Experiment gives undoped BP (F-43m) a band gap of 2.0 eV (300 K). HSE06 predicts that In_B in c-boron phosphide (1/27 substitution) has a calculated largest energy gap near the Fermi level of 1.647 eV and a calculated occupied-unoccupied gap of 1.647 eV. r2SCAN+rVV10 predicts that Ni_Mn^× in Ac2MnNiO6 (C2/m) (40-atom host supercell) has a calculated largest energy gap near the Fermi level of 0.527 eV and a calculated occupied-unoccupied gap of 0.527 eV. In experiments on Cs3Sb2Cl9 (P-3m1), the optical gap is 2.96 eV (powder, absorption edge). HSE06 predicts that trigonal cesium antimony chloride (P-3m1) has a calculated largest energy gap near the Fermi level of 2.992 eV and a calculated occupied-unoccupied gap of 2.992 eV. LDA predicts that Cu_Cr^× in Cu2CrSe4 (I-42m) (35-atom host supercell) has a calculated largest energy gap near the Fermi level of 0.229 eV and a calculated occupied-unoccupied gap of 0.000 eV.